formula	symmetry	functional	result	experimental value
Mn$_3$Cr$_2$Ge$_3$O$_{12}$	Ia$\bar{3}$d	r2SCAN+U	volume per atom 10.9 Å^3/atom	volume = 10.80 Å³/atom (293 K, diffraction)
Co2FeAl	Fm-3m	r2SCAN, harmonic	minimum optical phonon frequency at q = 0 (r2SCAN, imaginary given as negative) 255 1/cm; ω$_{max}$(Γ) (r2SCAN, no LO-TO splitting) 363 1/cm; minimum r2SCAN phonon frequency at cell-doubling zone-boundary points (negative if imaginary) 174 1/cm; softest unstable phonon frequency calculated with the r2SCAN functional (negative, or 0 if there is none) 0 1/cm; ω$_{max}$ (r2SCAN) 380 1/cm; r²SCAN mean phonon frequency 256 1/cm	-
scheelite ScVO$_4$	-	r2SCAN	r2SCAN electronic dielectric constant 5.53	-
A15 V$_3$Ni	-	G0W0@r2SCAN	hot-electron lifetime at 2 eV (G0W0) 3.8 fs; single-shot GW inelastic MFP of excited electrons at 2 eV 0.8 nm; single-shot GW inelastic MFP of excited electrons at 5 eV 0.5 nm; G0W0 hole lifetime at 2 eV 4.8 fs; hole λ$_{inel}$ (2 eV, G₀W₀) 0.8 nm	-
rock-salt BaO	Fm-3m	HSE06	calculated E$_g$ (direct) 3.30 eV; ρ 6.02 g/cm³; energy relative to the most stable decomposition products -498 meV atom⁻¹	smallest direct gap = 3.98 eV (NaCl type, single crystal, 2 K, direct gap at X point), density = 5.992 g/cm³ (cubic, single crystal, 298 K)
Nb$_2$VCo$_3$ (20$\bar{2}$3) surface	P6$_3$/mmc	r2SCAN	γ$_{surf}$ 2.92 J/m2	-
Zr$_3$Be$_2$B$_4$	P$\bar{6}$2m	r2SCAN	E$_p$,mid/E$_p$,max of the three principal plasma energies 1; fraction of incident solar radiation absorbed by a flat surface 49 %; visible light transmission (VLT) at 200 nm film thickness 0.00 %; localized surface plasmon resonance quality factor −ε$_1$/ε$_2$ at 555 nm 0.00; 555 nm reflectivity 37 %; polarization-dependent reflectance difference (555 nm) 8 points	-
Mg$_3$TeSe$_2$	Cmc2$_1$	r2SCAN+rVV10	G-modulus 15 GPa; elastic modulus 41 GPa	-